DFT results

Formula; Space group; Case; Method; Remark; Result; expt.
ReMoS3Se; P3m1; -; rev-vdW-DF2; -; "density 6.833 g/cc; ⟨d_NN⟩ 2.428 angstrom; a 3.237 angstrom; c lattice constant 12.25 angstrom; mean bond length between the Re site and its 6 nearest neighbours 2.399 angstrom"; -
WMoCo5Ir; Amm2; -; BLYP; -; "D(E) averaged from about 0.2 eV below to about 0.2 eV above E_F 0.794 states/eV per atom; spin polarization around the Fermi energy 1.46 %; max. atomic spin moment m_s 0.597 Bohr magnetons"; -
Hf2ZrNbO8; Amm2; -; DFT-PBEsol; -; "density 8.585 g/cc; ⟨d_NN⟩ 2.057 angstrom; a 3.560 angstrom; lattice parameter b 7.124 angstrom; c lattice constant 10.21 angstrom; mean bond length between the Nb site and its 4 nearest neighbours 2.034 angstrom"; -
CaCuO2; P4/mmm; -; WC; -; "D(E) averaged from about 0.2 eV below to about 0.2 eV above E_F 0.180 states/eV per atom; Fermi velocity averaged over the Fermi surface 6.553 10⁵ m/s; Hill-averaged shear modulus G_H 75.29 GPa; Hill Young's modulus E_H 190.6 GPa; elastic constant C11 336.0 GPa; elastic constant C12 157.5 GPa"; -
V6PtSi; Pm-3; ε_biax = -0.75% in the (001) plane; DFT-PBE; -; "density 8.217 g/cc; ⟨d_NN⟩ 2.403 angstrom; shortest Si–X distance (X in the first shell) 2.632 angstrom; longest Si–X distance (X = first-shell neighbor) 2.656 angstrom; strain component in the direction normal to (001) 0.620 %"; -
2H beta-GaSe; -; +2.4% biaxial strain in (0001), no Poisson relaxation; PBEsol+D3(BJ); doubtful: the gap is so narrow that the bands may be inverted; effective mass of electrons 0.07 m_e; unstrained GaSe (hexagonal, P63/mmc): electron mass = 1.6 m_e (along c)
Sr2VSnS6; P-3m1; -; DFT-PBEsol; -; "D(E) averaged from about 0.2 eV below to about 0.2 eV above E_F 0.349 states/eV per atom; spin polarization around the Fermi energy 94.37 %; max. atomic spin moment m_s 1.064 Bohr magnetons"; -
MgTi2O5; Pmmn; -; r2SCAN+rVV10; doubtful: it includes the strain energy of another functional's geometry; heat of formation -3.17 eV per atom; MgTi2O5 (Cmcm): formation enthalpy = -2509 kJ/mol, or -3.251 eV/atom (298 K, NIST-JANAF thermochemical tables)
Nb3W2Mo; P3m1; uniaxial strain ε = -1.6% along [11-20]; PET-OMat-S (machine-learned potential); -; "elastic strain energy 2.066 meV/atom; uniaxial stress (+ tensile, − compressive) -2.466 GPa"; -
linzhiite (FeSi2); -; uniaxial strain ε = -0.75% along [100]; DFT-PBE; -; lowest optical-branch frequency at the BZ center (negative for an imaginary mode) 222.7 cm^-1; -
ZrMn2; Fd-3m; -; SCAN; -; net magnetization 1.03 Bohr magnetons per atom; -
Ru7Ir3; P3m1; +2.25% shear strain between [11-20] and [1-100]; MACE-MPA-0 (machine-learned potential); -; "elastic strain energy 5.274 meV/atom; shear stress 5.351 GPa"; -
HfZr2TiSi8; Cm; -; SevenNet-0 (machine-learned potential); -; lowest optical-branch frequency at the BZ center (negative for an imaginary mode) 92.81 cm^-1; -
RbMnW2O8; C2/c; -; PBE+U; -; max. atomic spin moment m_s 3.830 Bohr magnetons; -
ScNbO4; P-4m2; pressurized to 10 GPa; DFT-PBE; -; "a 3.472 angstrom; c lattice constant 5.116 angstrom; density 5.437 g/cc; ⟨d_NN⟩ 2.005 angstrom; shortest Sc–X distance (X in the first shell) 2.040 angstrom; longest Sc–X distance (X = first-shell neighbor) 2.040 angstrom"; -
Ba4Fe3F14; P-62m; -; PBE+U; -; max. atomic spin moment m_s 3.770 Bohr magnetons; -
ordered CdS0.5Se0.5; Cm; Cm configuration, 50% heteroatomic pairs; DFT-r2SCAN; -; heat of formation -0.77 eV per atom; -
ScInAlN3; P3m1; ε_biax = +0.5% in the (0001) plane; GW (G0W0 from PBE); -; calculated direct band gap 3.421 eV; -
Pd2GeBi; Cm; +0.5% uniaxial strain along [100]; PET-MAD-S 1.6 (machine-learned potential); -; V/N 19.5 Å^3/atom; -
ordered W0.75Mo0.25S2; Imm2; ε_biax = -3% in the (010) plane; DFT-PBE; -; calculated direct band gap 1.355 eV; W0.75Mo0.25S2 (alloy, P63/mmc): optical gap = 1.9 eV (1 layer, reflectance contrast at room temperature)
LuCo3Ag2; P6/mmm; -; DFT-PBEsol; -; V/N 15.2 Å^3/atom; -
Tl5CrF9; Pmc21; -; PBE+U; -; V/N 20.2 Å^3/atom; -
Mn2S2Se; -; atomically thin sheet, lattice fixed to that of Ti2S2Se; DFT-PBEsol; doubtful: the average over energy may be far from the value at the Fermi level itself, and can even change the other way; spin polarization around the Fermi energy 66.82 %; -
KLaSn2O6; P4/mmm; -; MACE-MPA-0 (machine-learned potential); without LO-TO splitting; top zone-centre optical mode 704 cm^-1; -